{"formula": "Ca0.246Sr0.754O", "sg": "Fm-3m", "case": "random alloy", "xc": "r2SCAN", "formation enthalpy [eV per atom]": -3.01}
{"formula": "rhombohedral AcHICl", "sg": "R3m", "xc": "r²SCAN+rVV10", "formation enthalpy [eV per atom]": -1.86}
{"formula": "GexCd1−xSe (x = 0.75)", "sg": "Pnma", "case": "configurationally random alloy", "xc": "r²SCAN+rVV10", "remark": "The cell didn't keep the structure that is given, since its atoms moved up to 2.6 Å from their sites and it was strained by 11%, so its values are those of a distorted form", "formation enthalpy [eV per atom]": -0.27}
{"formula": "Ir1−xPtx (x = 0.746)", "sg": "Fm-3m", "case": "configurationally random alloy", "xc": "r2SCAN", "formation enthalpy [eV per atom]": 0.05}
{"formula": "MgTe1−xSex (x = 0.375)", "sg": "P6_3mc", "case": "configurationally random alloy", "xc": "r²SCAN+rVV10", "formation enthalpy [eV per atom]": -1.17}
{"formula": "Mg(TaxBi1−x)2O6 (x = 0.643)", "sg": "P4_2/mnm", "case": "configurationally random alloy", "xc": "r2SCAN", "formation enthalpy [eV per atom]": -2.50}
{"formula": "β-YDS", "sg": "C2/m", "xc": "r2SCAN", "formation enthalpy [eV per atom]": -3.50}
{"formula": "ZnSn(Sb1−xAsx)2 (x = 0.896)", "sg": "I-42d", "case": "configurationally random alloy", "xc": "r²SCAN+rVV10", "formation enthalpy [eV per atom]": -0.22}
{"formula": "15R-carborundum", "experimental value": "formation enthalpy = -65.6 kJ/mol (15R, 298 K)", "xc": "r2SCAN", "formation enthalpy [eV per atom]": -0.30}
{"formula": "MgxTb1−xS (x = 0.733)", "sg": "Fm-3m", "case": "configurationally random alloy", "xc": "r2SCAN", "formation enthalpy [eV per atom]": -1.75}
{"formula": "calcite-type scandium orthoborate", "sg": "R-3c", "xc": "r2SCAN", "formation enthalpy [eV per atom]": -3.27}
{"formula": "orthorhombic ThP2", "sg": "Pnma", "xc": "r2SCAN", "formation enthalpy [eV per atom]": -1.24}
{"formula": "Ga0.35Sc0.65TaO4", "sg": "P2/c", "case": "random alloy", "xc": "r2SCAN", "formation enthalpy [eV per atom]": -3.19}
{"formula": "GaxAl1−xAs (x = 0.636)", "sg": "F-43m", "case": "configurationally random alloy", "xc": "r2SCAN", "formation enthalpy [eV per atom]": -0.51}
{"formula": "rhombohedral Bi8Se3", "sg": "R-3m", "xc": "r²SCAN+rVV10", "formation enthalpy [eV per atom]": -0.19}
{"formula": "Cr3(PO4)2", "sg": "P21/c", "xc": "r²SCAN+U", "formation enthalpy [eV per atom]": -2.29}
{"formula": "BaCuSeF", "sg": "P4/nmm", "xc": "r2SCAN", "formation enthalpy [eV per atom]": -2.25}
{"formula": "SnxNb1−xSe2 (x = 0.619)", "sg": "P-3m1", "case": "configurationally random alloy", "xc": "r²SCAN+rVV10", "formation enthalpy [eV per atom]": -0.60}
{"formula": "La(Ru1−xPtx)2 (x = 0.25)", "sg": "Fd-3m", "case": "configurationally random alloy", "xc": "r2SCAN", "formation enthalpy [eV per atom]": -0.40}
{"formula": "ZnSn(Sb1−xAsx)2 (x = 0.625)", "sg": "I-42d", "case": "configurationally random alloy", "xc": "r²SCAN+rVV10", "formation enthalpy [eV per atom]": -0.17}
{"formula": "SrxCa1−xV3O7 (x = 0.5)", "sg": "Pnma", "case": "configurationally random alloy", "xc": "r²SCAN+U", "formation enthalpy [eV per atom]": -2.71}
{"formula": "CaxSr1−xV4O9 (x = 0.375)", "sg": "P4/n", "case": "configurationally random alloy", "xc": "r²SCAN+U", "formation enthalpy [eV per atom]": -2.65}
{"formula": "YxSr1−xGe (x = 0.5)", "sg": "Cmcm", "case": "configurationally random alloy", "xc": "r2SCAN", "formation enthalpy [eV per atom]": -0.77}
{"formula": "orthorhombic indium(III) molybdate", "xc": "r2SCAN", "formation enthalpy [eV per atom]": -2.04}
{"formula": "D023 MnPd3", "sg": "I4/mmm", "xc": "r2SCAN", "formation enthalpy [eV per atom]": -0.36}
{"formula": "triclinic ordered GeSe0.875S0.125", "sg": "P-1", "xc": "r²SCAN+rVV10", "formation enthalpy [eV per atom]": -0.22}
{"formula": "t-lanthanum orthovanadate", "xc": "r2SCAN", "formation enthalpy [eV per atom]": -3.29}
{"formula": "In0.927La0.073P", "sg": "F-43m", "case": "random alloy", "xc": "r²SCAN+rVV10", "formation enthalpy [eV per atom]": -0.39}
{"formula": "ε-gallium(II) selenide", "experimental value": "formation enthalpy = -159 kJ/mol, or -0.824 eV/atom (298 K)", "xc": "r²SCAN+rVV10", "formation enthalpy [eV per atom]": -0.68}
{"formula": "rhombohedral ZnAlAsSe", "sg": "R3m", "xc": "r2SCAN", "formation enthalpy [eV per atom]": -0.74}
{"formula": "Zr2NiP0.5As1.5", "sg": "P63/mmc", "case": "random alloy", "xc": "r2SCAN", "formation enthalpy [eV per atom]": -1.21}
{"formula": "ZrO1.25S0.75", "sg": "P21/c", "case": "random alloy", "xc": "r2SCAN", "remark": "The cell didn't keep the structure that is given, since its atoms moved up to 1.4 Å from their sites, so its values are those of a distorted form", "formation enthalpy [eV per atom]": -2.81}